cubic Ca6SiCO2 (Fm-3m, #225) was studied in LDA, where its formation energy per atom equals -1.28 eV per atom.

Within PBEsol, the ZnO (10-10) surface (slab thickness = 8.4 Å) is found to have an E_vac − E_VBM of 5.86 eV. In experiments on it, the ionisation energy is 7.82 eV ((10-10) face).

Within PBEsol, the (110) surface of WMoSi4 (Cmme) (3.9 Å film) is found to have a surface energy of 2.81 J/m^2.

Within SevenNet-l3i5+D3(BJ) (machine-learned potential), orthorhombic HfO2 (Pbca, #61) is found to have a mean atomic volume of 11.5 Å^3/atom. As measured, it has a volume of 11.04 Å³/atom (diffraction).

Within PBEsol+D3, monoclinic BiSbTe3 (C2/m, #12) (remark: doubtful: the gap is so narrow that the bands may be crossed or inverted) is found to have a calculated bandgap energy of 0.09 eV.

the tetragonal InCr2 (110) surface (I4/mmm, #139) (slab thickness = 8.5 Å) was studied in r2SCAN+rVV10 (remark: doubtful: it includes the strain energy of another functional's geometry), where its surface energy equals 1.72 J/m^2.

Within PBEsol, a (110) film of Cu (~10 Å thick) is found to have a workfunction of 4.59 eV.

Within PBEsol, the (0001) surface of ilmenite-type ZnSnO3 (R-3) (9.4 Å film) is found to have an E_vac − E_VBM of 6.96 eV.

monoclinic MoNbTa4C6 (Cm, #8) was studied in r2SCAN (remark: doubtful: the cell and its end members may not have kept one structure), where its enthalpy of mixing ΔH_mix from the C2/m end members Ta2MoC3 and Ta2NbC3 equals -3.563 meV atom⁻¹.

Within r2SCAN, Cu incorporated on the Zr sublattice in orthorhombic Zr2SnHfO6S2 (Fmm2, #42) (site fraction 1/4) is found to have a M_tot per cell of 1 Bohr magnetons and a largest atomic spin magnetic moment of 0.605 Bohr magnetons.

NaLi2TlTe3 (P4/mmm) was studied in r2SCAN, where its bulk modulus B_0 equals 27 GPa.

the orthorhombic ordered Sn0.5Ge0.5O2 (100) surface (Cmmm, #65) (slab thickness = 6.5 Å) was studied in RPBE, where its E_vac − E_VBM equals 7.89 eV.

monoclinic In2CuAgNi4 (Pm, #6) was studied in PBEsol, where its mean atomic volume equals 13.5 Å^3/atom.

Within LDA, the WC-type NbN (11-20) surface (slab thickness = 10.3 Å) (remark: doubtful: it includes the strain energy of another functional's geometry) is found to have a surface energy of 3.65 J/m^2.

Within LDA, rhombohedral Al3Ga4As7 (R3m, #160) is found to have a calculated largest gap near E_F of 0.665 eV and a calculated highest occupied to lowest unoccupied eigenvalue gap of 0.665 eV.

Within PBE, the tetragonal BiPdHf (110) surface (I4mm, #107) (slab thickness = 9.6 Å) is found to have a DOS within ~0.2 eV of E_F of 0.682 states/eV per atom.

Al incorporated on the Hg sublattice in beta-HgS (F-43m, #216) (site fraction 1/16) was studied in r2SCAN, where its lattice constant a equals 5.920 Å, its average bond length at the dopant site (4 nearest neighbors) equals 2.292 Å and its change in average atomic volume equals -0.848 %.

Within EAM (force field), tetragonal WTa2 (P4/mmm, #123) is found to have a mean atomic volume of 17.2 Å^3/atom.

the orthorhombic NiSi (100) surface (Pmmn, #59) (slab thickness = 4.4 Å) was studied in r2SCAN, where its DOS within ~0.2 eV of E_F equals 0.317 states/eV per atom.

Within PBE, the bcc Fe (111) surface (slab thickness = 10.5 Å) is found to have a workfunction of 4.03 eV. In the lab, the (111) surface of Fe (Im-3m) shows a work function of 4.81 eV ((111) face).

A substitutional Bi dopant in gray antimony (Sb) (site fraction 1/32) was studied in SevenNet-l3i5 (machine-learned potential), where its substitution energy E_sub equals -0.01 eV.

Within PBEsol, As incorporated on the Si sublattice (next to 2 Al, 2 Si and 8 Ti) in tetragonal AlTi4Si3 (I4/mmm, #139) (site fraction 1/12) is found to have a substitution energy E_sub of 0.36 eV.

Within PBEsol, monoclinic ordered Hf0.5Zr0.5O2 (P21/m, #11) is found to have a mean atomic volume of 10.9 Å^3/atom.

the rhombohedral AlGaSbAs (11-20) surface (R3m, #160) (slab thickness = 6.3 Å) was studied in r2SCAN, where its surface energy equals 0.69 J/m^2.